Calculations on trigonal Zr2TiSe6 (P-3m1, No. 164) with HSEsol (remark: doubtful: the step to a band edge, which was taken from another method's bands, may not hold here) yield a calculated bandgap of 0.43 eV.
Calculations on monoclinic ordered GeS0.75Se1.25 (C2, No. 5) (biaxially strained by +2% in the (001) plane) with PBE0@PBE yield a calculated bandgap of 3.44 eV.
With WC, we obtain for rock-salt yttrium monosulfide (under an applied pressure of 3 GPa) a calculated bandgap of 0.00 eV. As measured, YS (Fm-3m) at ambient pressure has a band gap of 0 eV (a metal, no gap).
Calculations on an atomically thin sheet of germanium(II) oxide with PBEsol yield a calculated bandgap of 2.66 eV.
Calculations on monoclinic TiGeSi (C2/c, No. 15) (uniaxial strain ε = +1% along [100]) with PBE yield a calculated bandgap of 0.00 eV.
Calculations on MnCo (P-6m2) (+3% uniaxial strain along [0001]) with TPSS yield a calculated bandgap of 0.00 eV.
Calculations on CuInO2 (P63/mmc) with GW (G₀W₀@PBE) yield a calculated bandgap of 1.73 eV.
Calculations on rhombohedral ordered Sn0.1Si0.4Ge0.5 (R3m, No. 160) (biaxially strained by -3% in the (0001) plane) with PBE yield a calculated bandgap of 0.00 eV.
Calculations on rhombohedral germanium monotelluride (biaxially strained by -2.4% in the (0001) plane) with r2SCAN yield a calculated bandgap of 0.41 eV. Measurements on unstrained GeTe (distorted rock salt, R3m) find a band gap of 0.6 eV.
With SCAN, we obtain for LiLu2Pt (Fm-3m) (on the lattice of LiSc2Pt) a calculated bandgap of 0.00 eV.
Calculations on tetragonal CdHgSnSe4 (I-4, No. 82) with PBE+D3(BJ) yield a calculated bandgap of 0.44 eV.
With PBE, we obtain for Ba3SnTi2O9 (P4/mmm) (+0.5% biaxial strain in the (100) plane) a calculated bandgap of 1.79 eV.
With r2SCAN, we obtain for cubic CuAlCr4S8 (F-43m, No. 216) ((001)-plane biaxial strain: +1.5%, cell clamped out of plane) a calculated bandgap of 0.87 eV.
With LDA, we obtain for monoclinic TiTaSi4 (P2_1/m, No. 11) ((001)-plane biaxial strain: +1%, cell clamped out of plane) a calculated bandgap of 0.00 eV.
Calculations on rock-salt lead(II) selenide (Fm-3m, No. 225) ((001)-plane biaxial strain: +1.6%, cell clamped out of plane) with PW91 yield a calculated bandgap of 0.48 eV. In experiments on unstrained PbSe (Fm-3m), the band gap is 0.28 eV (300 K).
Calculations on trigonal ScInAlN3 (P3m1, No. 156) with PBE yield a calculated bandgap of 1.70 eV.
Calculations on spinel Sn3N4 (Fd-3m) with LDA yield a calculated bandgap of 0.97 eV. In experiments on it, the band gap is 1.6 eV (γ, spinel, direct, approximate).
Calculations on Na2ClBr (R-3m) (+1% biaxial strain in the (10-10) plane) with PBE0@PBE yield a calculated bandgap of 6.01 eV.
With PBE, we obtain for GeSc2SeTe3 (Imm2) (+3% uniaxial strain along [001]) (remark: doubtful: so small a gap may close between the k-points) a calculated bandgap of 0.05 eV.
Calculations on tetragonal CaMgS2 (P4/mmm, No. 123) with GW (G₀W₀@LDA) yield a calculated bandgap of 3.61 eV.
With PBEsol, we obtain for trigonal TaWTi2N4 (P3m1, No. 156) a calculated bandgap of 0.00 eV.
Calculations on rhombohedral TaCr4C5 (R-3m, No. 166) (spins antiparallel between neighbouring (11-20) planes) with PBEsol yield a calculated bandgap of 0.00 eV.
With PBE, we obtain for tetragonal KLaZr2O6 (P4/mmm, No. 123) a calculated bandgap of 3.09 eV.
With PBE, we obtain for orthorhombic Li4CaB2O6 (Pnnm, No. 58) (biaxially strained by +3% in the (100) plane) a calculated bandgap of 4.52 eV.